Calculated properties

Formula & Space group & System & Method & Remark & Result & expt. \\
\hline
Sn4Si4C5Ge3 & P3m1, no. 156 & at a pressure of 1.5 GPa & rev-vdW-DF2 & - & a-axis length 3.427 Å; lattice constant c 26.72 Å; D_calc 5.285 g/cm³; average nearest-neighbor distance ⟨dNN⟩ 2.096 Å; shortest C–neighbor distance in the first coordination shell 1.836 Å; largest C–ligand distance in the first coordination shell 2.163 Å & - \\
indium monosulfide (InS) & - & atomically thin sheet, +0.75% in-plane biaxial strain & PBE0@PBE & - & electron affinity χ 3.91 eV & - \\
wurtzite boron nitride & - & ε_[0001] = -1.5%, uniaxial & GW (G0W0 from PBE) & - & calculated VBM–CBM gap 6.77 eV & unstrained BN (h-BN, P63/mmc): band gap 5.97 eV (approximate) \\
Ni & Fm-3m & - & DFT-LDA & - & net spin moment 0.60 μB per atom & saturation moment per atom 0.6 μB (fcc) \\
Ruddlesden–Popper FeSr2O3F & - & ferromagnetic & GGA-PBEsol & doubtful & density of states within about 0.4 eV of the Fermi energy 0.317 states/eV per atom; spin polarisation in the vicinity of the Fermi level -59.64 % & - \\
TiSn2Pb3O9 & Pm, no. 6 & - & GGA-PBEsol & - & shortest Pb–neighbor distance in the first coordination shell 2.369 Å; largest Pb–ligand distance in the first coordination shell 2.699 Å & - \\
SnSi3O8 & C2, no. 5 & - & SevenNet-0 (machine-learned potential) & without LO-TO splitting & top zone-centre optical mode 1144 cm^-1 & - \\
ScB3N4 & C2/m, no. 12 & - & DFT-LDA & - & E_form -1.55 eV per atom & - \\
PdCoRu2Si8 & P2/m, no. 10 & - & DFT-LDA & - & E_form -0.40 eV per atom & - \\
GaSc4N5 & C2/m, no. 12 & - & DFT-LDA & doubtful: it includes the strain energy of another functional's geometry & E_form -1.94 eV per atom & - \\
silicon dioxide (SiO2) & C222_1, no. 20 & biaxial ε∥ = +2%, (001) plane & non-SCC DFTB (tight binding) & - & V/N 14.5 Å^3/atom & unstrained SiO2 (C2221): volume 15.08 Å³/atom (diffraction) \\
Sc3GaN4 & P-43m, no. 215 & - & PET-OMat-S (machine-learned potential) & without LO-TO splitting & top zone-centre optical mode 616 cm^-1 & - \\
ZnCdTe2 & P-4m2, no. 115 & - & GW (G0W0 from PBE) & - & calculated VBM–CBM gap 1.66 eV & - \\
BiNb & I4_1md, no. 109 & biaxial ε∥ = -0.8%, (001) plane & DFT-LDA & - & V/N 22.2 Å^3/atom & - \\
Fe3O5 & Amm2, no. 38 & [010], [100] shear strain component = +4.5% & GGA-PBE & - & spin polarisation in the vicinity of the Fermi level -37.25 %; largest local magnetic moment (spin contribution) 3.461 μ_B; energy difference ΔE with respect to the unstrained lattice 4.410 meV/atom; shear stress 2.873 GPa & - \\
Sn3Sb4 & P6_3/m, no. 176 & - & GGA-PBEsol & - & D_calc 7.239 g/cm³; average nearest-neighbor distance ⟨dNN⟩ 3.098 Å; a-axis length 9.874 Å; lattice constant c 4.581 Å; Sb-site bond length averaged over the 3 nearest neighbours 3.120 Å & - \\
Al2Se2Te & R3m, no. 160 & - & DFT-LDA & - & density of states within about 0.2 eV of the Fermi energy 0.207 states/eV per atom & - \\
GdGaSn2 & I-42d & - & PBE+U & - & net spin moment 0.00 μB per atom & - \\
cadmium metasilicate (CdSiO3) & C2/m, no. 12 & at a pressure of 6 GPa & PBE0@PBE & - & calculated Eg (direct) 4.083 eV & CdSiO3 (P21/c) at ambient pressure: band gap 5.1 eV (powder, 10 K, synchrotron UV-VUV luminescence excitation edge) \\
L10 NiPd & P4/mmm & - & PET-OMat-S (machine-learned potential) & - & E_form 0.02 eV per atom & - \\
Al5AgTe8 & F-43m, no. 216 & - & optB88-vdW & doubtful & density of states within about 0.4 eV of the Fermi energy 0.089 states/eV per atom & - \\
VWSe4 & P-6m2, no. 187 & in the unit cell of WMoSe4 & GGA-PBEsol & - & density of states within about 0.2 eV of the Fermi energy 0.228 states/eV per atom; spin polarisation in the vicinity of the Fermi level -23.93 %; largest local magnetic moment (spin contribution) 1.109 μ_B & - \\
Al6GaAs5Sb2 & R3m, no. 160 & - & r2SCAN meta-GGA & doubtful: it includes the strain energy of another functional's geometry & E_form -0.47 eV per atom & - \\
PdFe2 & C2/c & - & MACE-MPA-0 (machine-learned potential) & - & Hill shear modulus 38.73 GPa; polycrystalline Young's modulus (Hill) 106.8 GPa; VRH Poisson's ratio 0.378; longitudinal wave velocity of the polycrystalline aggregate 4.680 km s⁻¹; polycrystalline shear wave velocity 2.074 km s⁻¹; Debye temperature ΘD from the average sound velocity 293.3 K & - \\
NbTi3Si4 & Pmmm & -1.2% biaxial strain in the (001) plane & PET-OMat-S (machine-learned potential) & - & V/N 14.9 Å^3/atom & - \\
Mg3SeTe2 & Imm2, no. 44 & - & DFT-LDA & - & minimum optical phonon frequency ω_min at the Γ point (imaginary modes negative) 49.66 cm^-1 & - \\
AlTi4CuSe8 & F-43m, no. 216 & - & GGA-PBE & - & E_form -0.98 eV per atom & - \\
RuZrSr2O6 & P4/mmm, no. 123 & - & GGA-PBE & - & net spin moment 0.21 μB per atom & - \\
Ti2SO & Imm2, no. 44 & ε_[100] = -2%, uniaxial & MACE-MPA-0 (machine-learned potential) & - & energy difference ΔE with respect to the unstrained lattice 3.776 meV/atom; uniaxial tensile stress (negative in compression) -4.461 GPa & - \\
tungsten disilicide (WSi2) & Fm-3m, no. 225 & - & TPSS & - & density of states within about 0.2 eV of the Fermi energy 0.738 states/eV per atom; mean carrier speed at the Fermi energy 5.001 10⁵ m/s & - \\
Pb2Se2VO8Cl & P2_1, no. 4 & - & r2SCAN meta-GGA & - & harmonic mean of the directional hole effective masses 3.644 mₑ & - \\
ruthenium metal (Ru) & Fm-3m, no. 225 & - & PW91 & - & V/N 13.9 Å^3/atom & Ru (P63/mmc): volume 13.57 Å³/atom (diffraction) \\